Calculated properties

PBE gives Si3P4 in #176 (remark: doubtful) a G_Hill of 28.87 GPa, a polycrystalline Young's modulus (Hill) of 76.87 GPa, a C11 of 110.8 GPa, a C12 of 64.53 GPa, a C13 of 47.75 GPa and a C33 of 142.5 GPa.

PET-OMAD-S (machine-learned potential) gives fluorite-type CoSi2 ((111)-plane biaxial strain: -0.75%) a cell volume per atom of 12.4 A^3/atom. In the lab, unstrained CoSi2 (Fm-3m) shows a volume of 12.87 Å³/atom (diffraction).

HSE06 predicts that B2 CsAu has a theoretical minimum direct energy gap of 1.930 eV.

SevenNet-0 (machine-learned potential) predicts that SnWS3Se in #46 (remark: without LO-TO splitting) has a top zone-centre optical mode of 316 cm-1.

PET-OMat-S (machine-learned potential) gives MgHf in #166 a cell volume per atom of 22.1 A^3/atom.

r2SCAN gives ordered Hf0.25Zr0.75Se2 in #38 a conduction-band effective mass of 0.61 m₀.

rVV10 gives MoNbTe4 in #187 a cell volume per atom of 27.3 A^3/atom.

r2SCAN predicts that ZnGaAlO4 in #74 has a G_Hill of 97.99 GPa, a polycrystalline Young's modulus (Hill) of 253.5 GPa, a ν_VRH of 0.293, a longitudinal wave speed c_L in a polycrystal of 7.853 km/s and a polycrystalline transverse sound velocity of 4.246 km/s.

optB88-vdW gives Sr2TiSnO6 in #87 ((100)-plane biaxial strain: -3%) an energy difference ΔE with respect to the unstrained lattice of 24.75 meV atom⁻¹ and an average in-plane stress (σ_xx + σ_yy)/2 (tensile > 0) of -10.71 GPa.

PBE predicts that PtPdGeSi in #31 (under uniaxial strain of +2% in the [001] direction, other dimensions fixed) has an average nearest-neighbor distance of 2.500 Å, a min. Si–1NN distance of 2.447 Å and a largest Si–ligand distance in the first coordination shell of 2.636 Å.

PBE predicts that anti-Ruddlesden-Popper Ca4P2O has a theoretical minimum direct energy gap of 1.437 eV.

r2SCAN gives CoSe in #194 (-2.4% [0001] uniaxial strain) (remark: without LO-TO splitting) a top zone-centre optical mode of 251 cm-1.